Sr2PdSn8 [P4/mmm] / r²SCAN / interband contribution to ε_2 at 3 eV 8.5 / interband contribution to ε_2 at 5 eV 5.0
Sc3Ti2Zn3 [Immm] / r²SCAN / magnetization M 0.0 μB per atom
Sr3NF3 [Pm-3m] / r²SCAN / η_Q(F) 0.00
NpTa4O12 [I4/mmm] / r²SCAN shifted to the HSE06 gap / refractive index for 589 nm light polarised normal to the c axis 2.07 / index of refraction for c-polarized light (589 nm) 2.24
FrH2Cl [Pmmn] / r²SCAN+rVV10 / average electron effective mass 0.48 mₑ
YbHg3 [P63/mmc] / r²SCAN / bare plasma frequency ω_pl 5.34 eV / Fermi velocity v_F (rms) 6.98 ×10⁵ m/s / λ × ρ_0 12.7 ×10⁻¹⁶ Ω m² / minimum plasma frequency 5.32 eV / maximum plasma energy ħω_p 5.35 eV / ρλ product along the best axis 12.1 ×10⁻¹⁶ Ω m²
Rb2Au2TiS4 [P42/mcm] / r²SCAN+rVV10 / Bader partial charge averaged over Rb sites 0.83 e / Bader partial charge averaged over Au sites 0.03 e / Bader partial charge averaged over Ti sites 1.72 e / Bader partial charge averaged over S sites -0.86 e
C9H12N2O3S [P-1] / r²SCAN+rVV10 / principal EFG component V_zz at the S site -20.6 ×10²¹ V/m² / η_Q(S) 0.41 / abs(C_Q) for S 34.6 MHz / position of the highest-frequency peak in the sulfur NQR spectrum 17.8 MHz
BaV2(P2O7)2 [C2/c] / r²SCAN+U / cell volume per atom 13 Å³/atom [measured: volume 12.52 Å³/atom (diffraction)]
C8N4S3 [P21/c] / r²SCAN+rVV10 / ⟨V_Bader⟩(C) 9.3 Å3 / ⟨V_Bader⟩(N) 20.3 Å3 / ⟨V_Bader⟩(S) 24.8 Å3
SnTc(PO4)2 [C2/m] / r²SCAN / magnetization M 0.0 μB per atom
C4H20I8N2O4Sb2 [P21/c] / r²SCAN+rVV10 / ⟨V_Bader⟩(N) 10.5 Å3 / ⟨V_Bader⟩(H) 4.1 Å3 / ⟨V_Bader⟩(Sb) 23.2 Å3 / ⟨V_Bader⟩(C) 8.2 Å3 / ⟨V_Bader⟩(O) 20.1 Å3 / ⟨V_Bader⟩(I) 48.1 Å3